Simulation summary

| Crystal | Symmetry | System | experimental value | Theory | Remark | Result |
|---|---|---|---|---|---|---|
| NbSSe | - | sheet, +3% biaxial strain in its plane | - | GGA-PBEsol | - | density of states N(E) averaged over approximately E_F ± 0.2 eV 0.965 states/eV per atom; strain energy 22.89 meV per atom; mean normal membrane stress (tension positive) 3.680 N/m |
| Bh CoPt | P-6m2 | at 4 GPa | CoPt (P4/mmm) at ambient pressure: ordered moment 1.7 μB (powder, for Co, neutron diffraction) | GGA-PBEsol | - | density of states N(E) averaged over approximately E_F ± 0.2 eV 0.941 states/eV per atom; avg. Fermi velocity v_F 3.833 10⁵ m/s; spin polarization around the Fermi energy -63.03 %; maximum atom-resolved spin moment 1.965 μ_B |
| Ni2STe | R3m | -1.2% biaxial strain in the (0001) plane | - | LDA | - | density of states N(E) averaged over approximately E_F ± 0.2 eV 0.563 states/eV per atom; avg. Fermi velocity v_F 5.271 10⁵ m/s; strain energy 2.803 meV per atom; avg. in-plane stress (+ = tension) -2.334 GPa |
| tetragonal SnCdO₂ | P4/nmm | on the lattice of SnGeO2 | - | SCAN | doubtful | density of states N(E) averaged over approximately E_F ± 0.2 eV 0.120 states/eV per atom |
| PbCuO2 | P4/nmm | +1.6% biaxial strain in the (001) plane | - | LDA | - | density of states N(E) averaged over approximately E_F ± 0.2 eV 0.274 states/eV per atom; strain energy 6.390 meV per atom; avg. in-plane stress (+ = tension) 4.166 GPa |
| monoclinic FeMoSi₂ | P2₁ | +1% biaxial strain in the (001) plane | - | GGA-PBEsol | - | density of states N(E) averaged over approximately E_F ± 0.2 eV 0.784 states/eV per atom; spin polarization around the Fermi energy 4.95 %; maximum atom-resolved spin moment 0.361 μ_B; strain energy 2.430 meV per atom; avg. in-plane stress (+ = tension) 3.212 GPa |
| rhombohedral TiTa₂NbN₄ | R3m | at 2 GPa | - | r²SCAN | - | density of states N(E) averaged over approximately E_F ± 0.2 eV 0.414 states/eV per atom |
| SrCu2N2 | P2/m | +1.5% biaxial strain in the (010) plane | - | r2SCAN+D3(BJ) | - | density of states N(E) averaged over approximately E_F ± 0.2 eV 0.611 states/eV per atom |
| δ-tantalum nitride | Fm-3m | - | - | GGA-PBEsol | - | density of states N(E) averaged over approximately E_F ± 0.2 eV 0.424 states/eV per atom |
| tetragonal Sr₂TiRuO₆ | I4/m | - | - | GGA-PBE | doubtful | density of states N(E) averaged over approximately E_F ± 0.2 eV 0.248 states/eV per atom |
| FeCl₂ (ferrous chloride) | - | ultrathin sheet, on the lattice of FeBr2 | - | WC | - | density of states N(E) averaged over approximately E_F ± 0.2 eV 1.125 states/eV per atom; spin polarization around the Fermi energy -100 %; maximum atom-resolved spin moment 3.518 μ_B |
| monoclinic TiNb₂TaC₄ | P2/m | -0.8% biaxial strain in the (010) plane | - | optB86b-vdW | - | density of states N(E) averaged over approximately E_F ± 0.2 eV 0.355 states/eV per atom |
| Fe3In2 | R-3m | +0.5% biaxial strain in the (0001) plane | - | GGA-PBEsol | - | density of states N(E) averaged over approximately E_F ± 0.2 eV 0.861 states/eV per atom; spin polarization around the Fermi energy -48.77 %; maximum atom-resolved spin moment 2.044 μ_B; strain energy 0.579 meV per atom; avg. in-plane stress (+ = tension) 1.296 GPa |
| Ta | Im-3m | - | shear modulus 69.2 GPa (bcc, polycrystal, 298 K), Young's modulus 185.7 GPa (isotropic), C11 267 GPa (single crystal, 300 K), C12 157 GPa (cubic, single crystal, 298 K, adiabatic) | r²SCAN | - | density of states N(E) averaged over approximately E_F ± 0.2 eV 1.255 states/eV per atom; avg. Fermi velocity v_F 6.170 10⁵ m/s; Voigt–Reuss–Hill shear modulus 72.10 GPa; aggregate Young's modulus Y (VRH) 193.5 GPa; elastic stiffness c11 283.4 GPa; elastic stiffness c12 164.6 GPa |
| tetragonal CoMoSi₂ | P4/mmm | - | - | GGA-PBE | - | density of states N(E) averaged over approximately E_F ± 0.2 eV 0.732 states/eV per atom; avg. Fermi velocity v_F 3.861 10⁵ m/s |
| orthorhombic TiTaSiGe | Pmmm | +2% biaxial strain in the (001) plane | - | rev-vdW-DF2 | - | density of states N(E) averaged over approximately E_F ± 0.2 eV 0.484 states/eV per atom; strain energy 7.313 meV per atom; avg. in-plane stress (+ = tension) 3.497 GPa |
| TaRu | P4/mmm | - | - | MS2 | - | density of states N(E) averaged over approximately E_F ± 0.2 eV 0.989 states/eV per atom; avg. Fermi velocity v_F 4.928 10⁵ m/s |
| L21 NbRu₂Al | - | - | - | optB88-vdW | - | density of states N(E) averaged over approximately E_F ± 0.2 eV 0.076 states/eV per atom |
| tetragonal Hf₂Ni₂Sn | P4/mbm | -1% uniaxial strain along [001] | - | GGA-PBE | - | density of states N(E) averaged over approximately E_F ± 0.2 eV 0.446 states/eV per atom; strain energy 0.654 meV per atom; σ_uniaxial (tensile > 0) -1.192 GPa |
| PdCr2RuP4 | P-3m1 | -1.2% biaxial strain in the (0001) plane | - | GGA-PBE | - | density of states N(E) averaged over approximately E_F ± 0.2 eV 0.597 states/eV per atom; strain energy 1.904 meV per atom; avg. in-plane stress (+ = tension) -1.414 GPa |
| tetragonal Ni₂InBi | P4mm | at 16 GPa | - | GGA-PBEsol | - | density of states N(E) averaged over approximately E_F ± 0.2 eV 0.376 states/eV per atom; avg. Fermi velocity v_F 5.830 10⁵ m/s |
| NbWS₄ | - | ultrathin sheet | - | r²SCAN | - | density of states N(E) averaged over approximately E_F ± 0.2 eV 0.393 states/eV per atom |
| orthorhombic Pt₄Pd₂Si₃ | Amm2 | +3.38% shear strain between [010] and [100] | - | r²SCAN | - | density of states N(E) averaged over approximately E_F ± 0.2 eV 0.218 states/eV per atom |
| cubic TaNbW₂ | F-43m | - | - | r²SCAN | - | density of states N(E) averaged over approximately E_F ± 0.2 eV 0.703 states/eV per atom; avg. Fermi velocity v_F 6.815 10⁵ m/s |